Simulation summary

Calculations on Th3Si2 (P4/mbm) with MS2 yield a magnetic moment per atom of 0.00 μ_B/atom.

In experiments on ZnSO4·7H2O (P212121), the formation enthalpy is -3077 kJ/mol for ZnSO4(H2O)7 (orthorhombic). Calculations on goslarite (ZnSO<sub>4</sub>·7H<sub>2</sub>O) with optB88-vdW yield a formation energy of -1.15 eV per atom.

Experiment gives VIr (Cmmm) a = 5.791, b = 6.756, c = 2.796 Å (diffraction, on the paper's own axes). With revTPSS, we obtain for orthorhombic VIr a lattice parameter along the a axis of 5.759 angstrom, a b of 6.685 angstrom and a cell parameter along the c axis of 2.785 angstrom.

Experimentally, Dy (P63/mmc) has a shear modulus of 24.7 GPa (α, hexagonal), a Young's modulus of 61.4 GPa (α, hexagonal), a Poisson's ratio of 0.245 (A3 (hcp)), a C11 of 74 GPa (single crystal), a C12 of 26.16 GPa (hexagonal, single crystal, 298 K) and a C13 of 22.33 GPa (hexagonal, single crystal, 298 K). With rev-vdW-DF2, we obtain for hcp Dy (P63/mmc) a modulus of elasticity in shear (isotropic) of 25.5 GPa, an effective isotropic Young modulus Y of 63.7 GPa, a ν (polycrystalline) of 0.250, a second-order elastic constant C<sub>11</sub> of 73.4 GPa, a second-order elastic constant C<sub>12</sub> of 22.0 GPa and a second-order elastic constant C<sub>13</sub> of 26.3 GPa.

Measurements on MgO (Fm-3m) find a volume of 9.31 Å³/atom (296 K, diffraction). Calculations on MgO (Fm-3m) (on the r2SCAN structure) with AFQMC (remark: in a supercell of 8 atoms, carried to the infinite crystal by the RPA) yield a V/N of 9.3 A^3/atom.

As measured, AlSb (F-43m) has a C44 of 41.5 GPa (300 K). Calculations on cubic AlSb (F-43m) with r2SCAN0 yield a second-order elastic constant C<sub>33</sub> of 92.7 GPa, a second-order elastic constant C<sub>44</sub> of 44.5 GPa and a second-order elastic constant C<sub>66</sub> of 44.5 GPa.

In experiments on Cs2CuNbSe4 (Fddd), the volume is 33.39 Å³/atom (293 K, diffraction). With revPBE, we obtain for orthorhombic Cs<sub>2</sub>CuNbSe<sub>4</sub> (Fddd) a V/N of 38.6 A^3/atom.

Experiment gives AgCl (Fm-3m) a = 5.549 Å (chlorargyrite). With PBE, we obtain for rock-salt AgCl (Fm-3m) a lattice parameter along the a axis of 5.611 angstrom.

When CsBr (Pm-3m) is measured, the highest zone-centre phonon is 76.39 cm⁻¹ (measured phonon dispersion). With PBE, we obtain for CsCl-type CsBr (Pm-3m) (remark: without LO-TO splitting) a highest phonon wavenumber at q = 0 (without LO–TO splitting) of 55 cm-1.

In experiments on C (P63/mmc), a = 2.46, c = 6.71 Å (hexagonal). Calculations on hexagonal graphite (C) with revPBE (remark: it relaxed far from the starting structure) yield a lattice parameter along the a axis of 2.475 angstrom and a cell parameter along the c axis of 11.107 angstrom.

With rev-vdW-DF2, we obtain for spinel HgCr<sub>2</sub>S<sub>4</sub> (remark: the same as without the splitting, since it is a metal in rev-vdW-DF2) a frequency of the highest optical mode at Γ with LO–TO splitting of 370 cm-1.

As measured, SbSeI (Pnma) has a = 8.698, b = 4.127, c = 10.412 Å (diffraction, on the paper's own axes). Calculations on orthorhombic SbSeI (Pnma) with LAK yield a lattice parameter along the a axis of 9.303 angstrom, a b of 4.262 angstrom and a cell parameter along the c axis of 10.878 angstrom.

Calculations on orthorhombic LaScO<sub>3</sub> (Pnma) with r2SCAN yield a cohesive energy (E<sub>c</sub>) of 7.13 eV per atom.

In the lab, TlInSe2 (I4/mcm) shows a volume of 27.77 Å³/atom (diffraction). Calculations on tetragonal TlInSe<sub>2</sub> with r2SCAN+rVV10, at 300 K with vibrations yield a V/N of 28.5 A^3/atom.

With PET-OMAD, Reuss's bound at 300 K, on a structure that the potential relaxed and DFT didn't, we obtain for half-Heusler NbFeSb a compression modulus of 161 GPa.

As measured, La3Te4 (I-43d) has a = 9.628 Å (diffraction). Calculations on Th3P4-type La<sub>3</sub>Te<sub>4</sub> with PBEsol yield a lattice parameter along the a axis of 9.528 angstrom.

Calculations on monoclinic Na<sub>6</sub>Si<sub>3</sub>OS<sub>8</sub> (P2<sub>1</sub>/c) with HSE06 yield a lattice parameter along the a axis of 6.842 angstrom, a b of 14.400 angstrom, a cell parameter along the c axis of 17.592 angstrom and a lattice parameter β of 111.55 °.

As measured, Bi2WO6 (Pca21) has a formation enthalpy of -1441 kJ/mol (oxide-melt solution calorimetry). With revPBE+D3, we obtain for russellite Bi<sub>2</sub>WO<sub>6</sub> a formation energy of -1.66 eV per atom.

Calculations on Heusler Ni<sub>2</sub>NbSn with rVV10 yield a formation energy of -0.16 eV per atom.

As measured, YbS (Fm-3m) has a zone-centre TO phonon of 195 cm⁻¹ (300 K). Calculations on rock salt YbS with revPBE+D3 yield a Γ-point TO mode frequency of 247 cm-1.

With r2SCAN+rVV10, corrected for spin-orbit coupling, we obtain for Cr3Ir (Pm-3n) a formation energy of -0.04 eV per atom.

Experimentally, BaHo2CuO5 (Pnma) has a = 12.182, b = 5.663, c = 7.134 Å (diffraction, on the paper's own axes). With HSE06+D3, we obtain for green phase BaHo<sub>2</sub>CuO<sub>5</sub> a lattice parameter along the a axis of 11.980 angstrom, a b of 5.578 angstrom and a cell parameter along the c axis of 7.018 angstrom.

As measured, TaB2 (P6/mmm) has a formation enthalpy of -52 kcal/mol (hexagonal). Calculations on hexagonal TaB<sub>2</sub> with PBEsol yield a formation energy of -0.71 eV per atom.

In experiments on EuSe (Fm-3m), the bulk modulus is 52 GPa (cubic). With vdW-DF3-opt2, we obtain for rock-salt EuSe (Fm-3m) a compression modulus of 50 GPa.

Calculations on monoclinic Cs<sub>2</sub>Hg<sub>3</sub>I<sub>8</sub> (Cm) with PBEsol yield a formation energy of -0.70 eV per atom.

With HSE06, we obtain for monoclinic Bi<sub>3</sub>FeMo<sub>2</sub>O<sub>12</sub> a formation energy of -1.63 eV per atom.

Calculations on chalcopyrite CuAlS<sub>2</sub> with PBEsol yield a formation energy of -0.83 eV per atom.

With vdW-DF2, we obtain for monoclinic Pb<sub>2</sub>Nb<sub>2</sub>O<sub>3</sub>(SeO<sub>3</sub>)<sub>4</sub> (C2/c) a lattice parameter along the a axis of 27.356 angstrom, a b of 7.217 angstrom, a cell parameter along the c axis of 7.899 angstrom and a lattice parameter β of 94.03 °.

When RbBH4 (Fm-3m) is measured, the formation enthalpy is -246 kJ/mol, or -0.425 eV/atom (298 K). Calculations on cubic RbBH<sub>4</sub> (F-43m) with AM05 yield a formation energy of -0.35 eV per atom.

Experimentally, CdSnAs2 (I-42d) has a = 6.094, c = 11.918 Å (chalcopyrite, x-ray diffraction). Calculations on chalcopyrite CdSnAs<sub>2</sub> with vdW-DF2 yield a lattice parameter along the a axis of 6.408 angstrom and a cell parameter along the c axis of 12.575 angstrom.

Calculations on terbium iron garnet (Tb<sub>3</sub>Fe<sub>5</sub>O<sub>12</sub>) with PBE0 yield a modulus of elasticity in shear (isotropic) of 79.8 GPa, an effective isotropic Young modulus Y of 207 GPa, a ν (polycrystalline) of 0.295, a second-order elastic constant C<sub>11</sub> of 276 GPa, a second-order elastic constant C<sub>12</sub> of 114 GPa and a second-order elastic constant C<sub>13</sub> of 114 GPa.

When MnSn2 (I4/mcm) is measured, the volume is 19.94 Å³/atom (157 K, diffraction). Calculations on tetragonal MnSn<sub>2</sub> (I4/mcm) with r2SCAN+D4 yield a V/N of 20.7 A^3/atom.